Computed values

Ta<sub>2</sub>VC<sub>3</sub> [#15] was studied in PET-OMat-S (machine-learned potential), where its bulk modulus B equals 291 GPa. Ca<sub>2</sub>CdH<sub>6</sub> [#139] was studied in PET-OMAD-S (machine-learned potential), where its bulk modulus B equals 47 GPa. ordered AlTe<sub>0.5</sub>Se<sub>0.5</sub> [#160] was studied in rev-vdW-DF2, where its bulk modulus B equals 29 GPa. Within PET-OMAD-S (machine-learned potential), marcasite FeTe<sub>2</sub> [#58] is found to have a bulk modulus B of 103 GPa. PbFe<sub>2</sub>ZrO<sub>6</sub> [#146] was studied in PET-OMat-S (machine-learned potential), where its bulk modulus B equals 131 GPa. Na<sub>2</sub>Al<sub>2</sub>SiSn [#99] was studied in PET-OMat-S (machine-learned potential), where its bulk modulus B equals 33 GPa. K<sub>2</sub>VNbO<sub>6</sub> [#225] was studied in MACE-MPA-0 (machine-learned potential), where its bulk modulus B equals 168 GPa. TiSiO<sub>4</sub> [#109] was studied in MACE-MPA-0+D3(BJ) (machine-learned potential), where its bulk modulus B equals 258 GPa. Bi2ScAlO6 [P4/mmm] was studied in MACE-MPA-0 (machine-learned potential), where its bulk modulus B equals 161 GPa. cubic TaN was studied in PET-OMat-S (machine-learned potential), where its bulk modulus B equals 297 GPa. As measured, TaN (phase not stated) has a bulk modulus of 288 GPa. PtCoSi [#216] was studied in PET-OMat-S (machine-learned potential), where its bulk modulus B equals 193 GPa. Within MACE-MPA-0+D3(BJ) (machine-learned potential), In<sub>3</sub>GaSe<sub>2</sub>S<sub>2</sub> [#160] is found to have a bulk modulus B of 32 GPa. ordered In<sub>0.5</sub>Al<sub>0.5</sub>P [#115] (lattice fixed to that of GaAlP<sub>2</sub>) was studied in PBEsol, where its bulk modulus B equals 121 GPa. GaAlAsSb [#160] was studied in PBE, where its bulk modulus B equals 55 GPa. Within GFN1-xTB (tight binding), Al6P5As [C222] is found to have a bulk modulus B of 70 GPa. Within PET-MAD-S 1.6 (machine-learned potential), ordered PdAl<sub>0.75</sub>Ga<sub>0.25</sub> [#146] is found to have a bulk modulus B of 140 GPa. zinc-blende GaSb was studied in PET-MAD-S 1.6 (machine-learned potential), where its bulk modulus B equals 49 GPa. In the lab, it shows a bulk modulus of 56 GPa (zincblende). Within PBEsol, Na<sub>3</sub>Sb [#194] (lattice fixed to that of Na<sub>3</sub>As) is found to have a bulk modulus B of 38 GPa. ordered Mg<sub>0.5</sub>Zn<sub>0.5</sub>Se [#156] was studied in PET-OMat-S (machine-learned potential), where its bulk modulus B equals 49 GPa. CaZnO<sub>2</sub> [#166] was studied in MACE-MPA-0 (machine-learned potential), where its bulk modulus B equals 134 GPa. Li<sub>2</sub>IrWO<sub>6</sub> [#148] was studied in PET-OMat-S (machine-learned potential), where its bulk modulus B equals 153 GPa. Ni5CuSn6 [P-3m1] was studied in PET-OMat-S (machine-learned potential), where its bulk modulus B equals 106 GPa. Within r²SCAN, vysotskite (PdS) is found to have a bulk modulus B of 126 GPa. Within PBE, CaV<sub>2</sub>O<sub>6</sub> [#225] is found to have a bulk modulus B of 187 GPa. Measurements on CaV2O6 (C2/m) find a bulk modulus of 49.1 GPa (powder, high-pressure synchrotron X-ray diffraction).